Fe3O4 (I212121, orthorhombic)
functional: r2SCAN+U
maximum local moment m_max: 3.94 μ_B
magnetization: 0.61 T
FM stabilisation energy against the most favourable competing order: -183.5 meV per magnetic atom
experiment: Fe3O4 (Fd-3m): ordered moment 3.7 μB (powder, for Fe, 298 K, B (octahedral) site, room temperature uncertain); Fe3O4 (spinel, Fd-3m): saturation magnetisation 0.6 T (293 K)

CuMn2LiP2 (P4222, tetragonal)
functional: DFT-r2SCAN
maximum local moment m_max: 3.79 μ_B
magnetization: 0.00 T
FM stabilisation energy against the most favourable competing order: -438 meV per magnetic atom

MnRbF4 (P4/mmm, tetragonal)
functional: DFT-PBE
maximum local moment m_max: 3.23 μ_B
magnetization: 0.46 T
magnitude of the spin polarization at the Fermi level: 100 %
FM stabilisation energy against the most favourable competing order: 1 meV per magnetic atom
experiment: MnRbF4 (P21/c): ordered moment 2.97 μB (for Mn, 1.5 K, neutron powder diffraction)

Mn2NiS3 (P63/mcm, hexagonal)
functional: DFT-r2SCAN
maximum local moment m_max: 4.24 μ_B
magnetization: 0.00 T
FM stabilisation energy against the most favourable competing order: -20 meV per magnetic atom

Cu2MnS2 (P-3m1)
functional: r2SCAN+rVV10
maximum local moment m_max: 4.34 μ_B
magnetization: 0.00 T
FM stabilisation energy against the most favourable competing order: -11.2 meV per magnetic atom

CrAl2Zn3O8 (C2/m, monoclinic)
functional: r2SCAN+U
maximum local moment m_max: 1.86 μ_B
magnetization: 0.00 T
FM stabilisation energy against the most favourable competing order: -7 meV per magnetic atom

V2EuAs2 (I4/mmm, tetragonal)
functional: DFT-PBE
maximum local moment m_max: 6.73 μ_B
magnetization: 0.83 T
magnitude of the spin polarization at the Fermi level: 31 %
FM stabilisation energy against the most favourable competing order: 7 meV per magnetic atom

MnVB (Cmcm, orthorhombic)
functional: DFT-r2SCAN
maximum local moment m_max: 3.10 μ_B
magnetization: 0.00 T
magnitude of the spin polarization at the Fermi level: 0.0 %
FM stabilisation energy against the most favourable competing order: -76 meV per magnetic atom